DFT results

We ran GFN1-xTB (tight binding) on Cr_Mo in TiMoS4 [P-6m2] (1/4 substitution) (remark: doubtful: it relaxed to a cell whose proportions differ from the given one's by over 8%) and found that its density of states within about 0.4 eV of the Fermi level is 0.476 states/eV per atom. We ran DFT-PBE on the (001) surface plane of PdNiSi2 [P2_1] (13.9 Å thick) and found that its density of states within about 0.2 eV of the Fermi level is 0.407 states/eV per atom. When a 2D sheet of alpha-SnO [P4/nmm] (4 monolayers) is calculated with optB88-vdW, the electron affinity is 3.55 eV. As measured, SnO (P4/nmm) has an electron affinity of 3.8 eV (printed film about 4 nm thick, UPS). We ran r²SCAN+rVV10 on Al2GaPSb2 [I-4m2] and found that its computed band gap is 0.70 eV. We ran PW91 on P substituting for N (next to 4 Nb and 2 Ta) in TaNbN2 [Pmm2] (1 in 16) (remark: doubtful: the average over energy may be far from the value at the Fermi level itself, and can even change the other way) and found that its density of states within about 0.4 eV of the Fermi level is 0.101 states/eV per atom. When ordered BeI1.5Br0.5 [Cm] is calculated with PBE+D3(BJ), the static dielectric constant is 4.6. We ran DFT-r2SCAN on the (100) surface of NbSiAs [P4/nmm] (5.3 Å film) and found that its density of states within about 0.2 eV of the Fermi level is 0.734 states/eV per atom. When the (111) surface plane of antifluorite Li2O (8.0 Å thick) is calculated with DFT-PBE, the ionization potential is 3.93 eV. When the (001) surface plane of fcc Co (10.4 Å thick) is calculated with DFT-PBEsol, the density of states within about 0.2 eV of the Fermi level is 1.143 states/eV per atom, the spin polarisation near the Fermi level is -74.35 % and the largest spin moment on one atom is 1.815 μB. We ran WC on Ta2NbB2 [P4/mbm] and found that its density of states within about 0.4 eV of the Fermi level is 0.298 states/eV per atom. We ran HSE06@PBE on BiSbS2I2 [Pmc2_1] and found that its computed band gap is 2.25 eV. We ran DFT-PBE on a neutral Al-on-Ir antisite in Ru2IrCuAl4 [Pmmm] (32-atom cell) and found that its mean outward shift of the defect site's first shell of neighbours is 0.088 Å and its largest shift of a host atom is 0.091 Å. We ran WC on ordered Hf0.25Zr0.75 [P6_3/mmc] and found that its density of states within about 0.2 eV of the Fermi level is 0.935 states/eV per atom. We ran DFT-r2SCAN on TiZrCN [P4mm] and found that its lattice constant a is 3.180 Å and its lattice constant c is 8.974 Å. When ordered Si6Sn0.5Ge0.5C5 [Amm2] is calculated with DFT-PBE, the density of states within about 0.4 eV of the Fermi level is 0.066 states/eV per atom. When the (100) surface plane of ordered Ge0.5Sn0.5O2 [Cmmm] (9.8 Å thick) is calculated with MACE-MPA-0+D3(BJ) (machine-learned potential), the surface energy is 1.37 J/m2. We ran DFT (LDA) on Al2B3P5 [Cm] (remark: doubtful: it includes the strain energy of another functional's geometry) and found that its formation energy is -0.30 eV/atom. We ran rSCAN on the (0001) surface plane of corundum-type In2S3 (5.9 Å thick) and found that its ionization potential is 6.21 eV. We ran DFT-PBEsol on V_N⁰ (next to 6 Nb) in TaNb2N3 [P-6m2] (24 atoms per supercell, pure elements as reference) and found that its formation energy is 4.88 eV. When the (001) surface of Cu2Sb [P4/nmm] (6.2 Å film) is calculated with DFT-PBE (remark: doubtful), the density of states within about 0.2 eV of the Fermi level is 0.375 states/eV per atom. When the (100) surface plane of HfO2 [P4_2/nmc] (5.3 Å thick) is calculated with DFT-PBE, the ionization potential is 4.41 eV. When ferroelectric LiNbO3 [R3c] is calculated with PET-OMat-S+D3(BJ) (machine-learned potential), the highest zone-centre vibration of the computed cell is 863.2 cm⁻¹. We ran DFT-PBEsol on ferrite (Fe) and found that its magnetic moment is 2.19 μB/atom. Experiment gives it a saturation moment per atom of 2.22 μB (magnetization). When BaSr4Al9 [R-3m] is calculated with PET-MAD-S 1.6 (machine-learned potential), the bulk modulus is 44 GPa. We ran PBE+D3(BJ) on substitutional vanadium on the Zr site in ZrMoS4 [P-6m2] (1/4 substitution) and found that its density of states within about 0.4 eV of the Fermi level is 0.248 states/eV per atom, its spin polarisation near the Fermi level is 37.11 %, its net spin moment of the cell is 1.266 μB and its largest spin moment on one atom is 0.826 μB. When a thin (001)-oriented layer of Sr2PdO3 (ca. 13 Å thick, outermost strontium exchanged for lead) is calculated with DFT-PBEsol (remark: doubtful), the work function is 3.78 eV. We ran DFT-PBEsol on O_C in Hf2CSn MAX phase [P6_3/mmc] (1/8 substitution) (remark: doubtful) and found that its substitution energy is -2.43 eV. When C_N (site 1 of 2) in beta-Si3N4 (doped with 3.12% carbon) is calculated with DFT-PBEsol, the lattice constant a is 7.660 Å, the lattice constant c is 2.907 Å, the mean distance from the doped site to its 3 nearest neighbours is 1.808 Å and the change in volume per atom is 0.706 %. We ran DFT-PBEsol on ordered Mg1.5Zn0.5GeO4 [P-3m1] and found that its electron effective mass is 0.32 m_e. When Mg2SiO4 [Fd-3m] is calculated with PBE+D3(BJ), the formation energy is -2.89 eV/atom. In the lab, it shows a formation enthalpy of -2130 kJ/mol (298.15 K). When a (11-20) film of ScAlN2 (about 9 Å thick ({110} on the underlying cubic axes), with Ga for the outermost Al) is calculated with PW91, the electron affinity is 2.78 eV. When Zn2TeSe [Pmc21] is calculated with PW91, the volume is 26.9 Å³/atom.